Computed values

compound	space group	case	functional	remark	result	observed
K5CuSb2	R-3m	+1.2% biaxial strain in the (0001) plane	vdW-DF-cx	doubtful	hole eff. mass (directional harmonic avg.) 1.081 mₑ	-
NbW3Mo2	Amm2	+2.25% uniaxial strain along [010], other dimensions held	PET-MAD-S 1.6 (machine-learned potential)	-	strain energy Es 8.135 meV atom⁻¹; uniaxial stress (tension positive) 7.098 GPa	-
Mg2CuGeO4	Cm	-	DFT-r2SCAN	-	density of electronic states g(E) within roughly 0.2 eV on either side of the Fermi level 0.312 states/eV per atom	-
YPb3	Pm-3m	at 10 GPa	DFT-PBEsol	without LO-TO splitting	top zone-centre optical mode 159 1/cm	-
PbBi2ZrO6	R3	R3 order with 20% unlike pairs	DFT-PBE	doubtful: it includes the strain energy of another functional's geometry	ΔE relative to the R3 ordered structure (100% unlike pairs) 13.93 meV atom⁻¹	-
Cd2STe	P3m1	+3% biaxial strain in the (0001) plane, other dimensions held	DFT-r2SCAN	-	lowest zone-center optical phonon frequency (negative if imaginary) 36.70 1/cm	-
Ru4GeSi3	R3	-3% biaxial strain in the (0001) plane	HSE06@PBE	doubtful: the step to a band edge, which was taken from another method's bands, may not hold here	theoretical VBM–CBM gap 0.24 eV	-
Hf2MoMnAl2	Amm2	+1% biaxial strain in the (010) plane	DFT-PBE	-	density of electronic states g(E) within roughly 0.4 eV on either side of the Fermi level 0.841 states/eV per atom; spin polarisation in the vicinity of the Fermi level -3.41 %; largest local spin magnetic moment μ_spin 2.543 μB; strain energy Es 2.684 meV atom⁻¹; average in-plane stress (σxx + σyy)/2 (tensile > 0) 2.605 GPa	-
Ba3HfZr2O9	Cmmm	on the lattice of Pb3HfZr2O9	DFT-PBEsol	-	mean NN distance 2.235 Å; mean first-shell distance at the Ba site 2.922 Å	-
CrFePtNi	Pmm2	-	DFT (LDA)	-	net magnetic moment μ 0.00 μ_B/atom	-
HgZnS2	Cm	+0.75% biaxial strain in the (010) plane	SevenNet-l3i5 (machine-learned potential)	-	strain energy Es 0.704 meV atom⁻¹; average in-plane stress (σxx + σyy)/2 (tensile > 0) 0.644 GPa	-
calcite CaCO3	R-3c	-	HSE06@PBE	-	theoretical VBM–CBM gap 7.13 eV	-
TiNb3WC5	R3m	-	DFT-PBEsol	-	V/N 10.6 Å3/atom	-
W2IrNi	Pmm2	-	DFT-PBE	-	D_calc 17.83 g/cm3; mean NN distance 2.688 Å; lattice parameter a 2.748 Å; unit-cell edge length b 4.383 Å; cell parameter along the c axis 4.783 Å; ⟨d⟩ from the Ni site to its 12 NNs 2.724 Å	-
CdIn2Se4	I-42m	+2.4% biaxial strain in the (001) plane	DFT-PBEsol	-	strain energy Es 4.770 meV atom⁻¹; average in-plane stress (σxx + σyy)/2 (tensile > 0) 1.138 GPa	-
Na2Bi2O3Se	Imm2	-	MACE-MPA-0 (machine-learned potential)	-	V/N 21.5 Å3/atom	-
Mo	-	at 6 GPa	spline MEAM (force field)	-	V/N 15.5 Å3/atom	Mo (Im-3m) at ambient pressure: volume = 15.59 Å³/atom (diffraction)
WRuIr2O8	Cmmm	+1% biaxial strain in the (010) plane	DFT-PBE	-	V/N 11.3 Å3/atom	-
InGa2P3	P3m1	-	DFT-r2SCAN	-	θD from the mean sound velocity 390.6 K	-
LaCrGe3	P63/mmc	-1% biaxial strain in the (0001) plane	PW91	-	density of electronic states g(E) within roughly 0.2 eV on either side of the Fermi level 0.346 states/eV per atom; spin polarisation in the vicinity of the Fermi level -46.78 %; largest local spin magnetic moment μ_spin 1.731 μB	unstrained LaCrGe3 (hexagonal perovskite, P63/mmc): ordered moment = 1.4 μB (for Cr, 5 K, neutron powder diffraction)
AuIn2Sn2	Aea2	+1.5% biaxial strain in the (001) plane	DFT-PBEsol	-	average in-plane stress (σxx + σyy)/2 (tensile > 0) 0.923 GPa	-
MgCu2VO4	P-6m2	-1.5% biaxial strain in the (0001) plane, other dimensions held	DFT-PBE	doubtful	density of electronic states g(E) within roughly 0.2 eV on either side of the Fermi level 0.195 states/eV per atom; average in-plane stress (σxx + σyy)/2 (tensile > 0) -5.393 GPa	-
LiPd4HgAl2	R-3m	-	PET-OMat-S (machine-learned potential)	-	C44 38.62 GPa	-
CsCr2P2	I4/mmm	-	PET-OMat-S (machine-learned potential)	without LO-TO splitting	top zone-centre optical mode 369 1/cm	-